First-principles data

Formula & Space group & Case & Method & Calculated smallest direct gap [eV] & lab value \\
\hline
ScCu$_{2}$GaO$_{4}$ & P-3m1, No. 164 & ε = +1.6% along [0001], all other strain components zero & HSE06 hybrid DFT & 3.537 & - \\
NaLiClBr & R3m & -0.75% uniaxial strain along [0001] & MS2 & 5.280 & - \\
Ca$_{2}$AlTaO$_{6}$ & P4/mmm, No. 123 & - & r2SCAN meta-GGA & 2.656 & - \\
NaCl-type SrO & - & - & HSE06 hybrid DFT & 5.076 & smallest direct gap = 5.79 eV (NaCl structure, 2 K, at X) \\
antifluorite Li$_{2}$Te & Fm-3m, No. 225 & - & DFT (PBE) & 3.139 & - \\
Ge$_{4}$SSe$_{3}$ & Pm, No. 6 & -3% (001) biaxial strain, out-of-plane dimension fixed & HSE06@PBE & 1.005 & - \\
MoWS$_{2}$Se$_{2}$ & P-6m2, No. 187 & (0001) biaxial strain, ε = +1.5% & PBE+D3(BJ) & 0.984 & MoWS2Se2 (alloy, P63/mmc): optical gap = 1.74 eV (nanostructure, UV-Vis absorbance) \\
SnGeSi$_{2}$O$_{8}$ & C2, No. 5 & ε = +1.6% along [100], all other strain components zero & HSE06@PBE & 5.344 & - \\
In$_{4}$Ga$_{4}$S$_{3}$Se$_{5}$ & P3m1, No. 156 & shear strain of +4.5% between the [1-100] and [0001] directions & HSE06@PBE & 1.215 & - \\
CaZrO$_{3}$ & P4mm, No. 99 & - & GW (G₀W₀@PBE) & 5.352 & - \\
ScAlN$_{2}$ & R-3m, No. 166 & - & SCAN & 3.102 & - \\
HfNF & P-1, No. 2 & (001) biaxial strain, ε = +1% & HSE06@PBE & 4.267 & - \\
Tl$_{2}$In$_{2}$IClBr$_{2}$ & P4mm, No. 99 & -2.4% [110] uniaxial strain & DFT (PBE) & 1.464 & - \\
MgCd$_{2}$O$_{3}$ & P-3m1, No. 164 & +2% (0001) biaxial strain, out-of-plane dimension fixed & DFT (PBE) & 0.471 & - \\
SiGe$_{5}$N$_{8}$ & I-4, No. 82 & +1.5% (001) biaxial strain, out-of-plane dimension fixed & LAK & 2.672 & - \\
Y6NiI10 & P-1 & +1.5% uniaxial strain along [001] & DFT (PBE) & 0.488 & - \\
As$_{2}$S$_{3}$ & R-3m, No. 166 & - & GW (G₀W₀@PBE) & 0.972 & As2S3 (phase not stated): smallest direct gap = 2.9 eV (single crystal, 10 K, strong direct-transition edge, optical absorption) \\
CdZnTe$_{2}$ & P3m1, No. 156 & - & DFT (PBEsol) & 0.748 & - \\
ZrSiO$_{4}$ & Pmc2$_{1}$, No. 26 & - & DFT (PBEsol) & 4.858 & - \\
HfZrO$_{4}$ & Cmmm, No. 65 & (001) biaxial strain, ε = -1.5% & DFT-LDA & 3.677 & - \\
MgZnGeO$_{4}$ & I2$_{1}$2$_{1}$2$_{1}$, No. 24 & -1.2% [010] uniaxial strain & HSE06@PBE & 4.247 & - \\
wolframite-type GaTaO4 & P2/c & - & HSE06@PBE & 5.502 & - \\
LaH2F & P4/mmm & on the lattice of YH2F & optB88-vdW & 1.365 & - \\
Mg2ScGa3O8 & Cm & +0.75% biaxial strain in the (001) plane & DFT (PBE) & 2.477 & - \\